Calculated properties

Crystal  Space group  Case  Method  Remark  Result  measured
C₅H₁₀N₂Se₂  C2/c  -  PBEsol  -  me* 2.61 m₀  -
Fe3Ni5  P4/mmm  at 3 GPa  r²SCAN  -  average volume per atom 11 Å3/atom  -
SrZrO3  Pnma  +2% biaxial strain in the (100) plane  AM05  -  calculated direct gap Eg,dir 3.540 eV  -
MnCo₂Ga₃  P4/mmm  -  HSEsol  doubtful: the run may have ended in a false, metastable or unconverged electronic or spin state  electronic DOS in a window of about ±0.2 eV centered on the Fermi energy 0.246 states/eV per atom; spin polarisation of the electronic states near the Fermi level -21.09 %; maximum local spin moment 3.587 μB  -
Zr₂NbSi₂  P4/mbm  -2.4% uniaxial strain parallel to [110]  SG4  -  average volume per atom 17 Å3/atom  -
La₂Ag₃Al  Fmmm  -  HSE06  -  calculated E_gap 0.0 eV  -
InGaAlAs₃  P3m1  -  PET-MAD-S 1.6 (machine-learned potential)  -  frequency of the lowest Γ-point optical mode (negative values denote imaginary frequencies) 48.51 cm-1  -
Hf₃SiO₈  I4̄2m  -  DD-RSH-CAM  -  calculated direct gap Eg,dir 7.977 eV  -
Ca₂AgAuAs₂  P6̄m2  -  r²SCAN  -  enthalpy of formation -0.9 eV/atom  -
SrB₂O₄  Cccm  -  MACE-MPA-0 (machine-learned potential)  -  average volume per atom 11 Å3/atom  SrB2O4 (Pbcn): volume = 12.26 Å³/atom (293 K, diffraction)
Ba2YBiO2Te3  Cm  -  PBEsol  doubtful  harmonic average of the effective mass of holes over crystal directions 0.934 m₀  -
K₂MnGeF₆  R3̄  (0001)-plane biaxial strain: +2%  evGW0@r2SCAN  -  calculated E_gap 5.6 eV  -